Calculated properties

[PET-OMat-S (machine-learned potential)] lacunar spinel V₄GaS₈ (space group F4̄3m): volume = 17.7 Å³/atom; vs measured: volume 17.34 Å³/atom (diffraction)
[r²SCAN] hexagonal La₂O₃, (0001) surface, 18.1 Å thick: ionization energy = 5.68 eV
[r2SCAN+D3(BJ)] Ti₃MoSi₂C₆ (space group C2): density of states within about 0.4 eV of the Fermi level = 0.433 states/eV per atom
[GGA-PBE] rutile HfO₂, (0 0 1) surface, 9.6 Å thick (remark: doubtful: it includes the strain energy of another functional's geometry): surface energy = 1.87 J/m2
[PBE+D3(BJ)] NbWO₄ (space group P6̄m2), V(Nb)⁰, 24-atom host supercell: mean outward shift of the defect site's first shell of neighbours = 0.038 Å, largest shift of a host atom = 1.620 Å
[LDA] rhombohedral ZnIn2S4 (space group R3m), sheet, 1 layer (remark: doubtful): work function = 6.77 eV
[optB88-vdW] Ti₃NbN₄ (space group I4/mmm), (1 0 0) surface, 8.6 Å thick: density of states within about 0.2 eV of the Fermi level = 0.532 states/eV per atom
[LDA] As2S3 (space group P21/c), sheet, 1 layer: electron affinity = 4.08 eV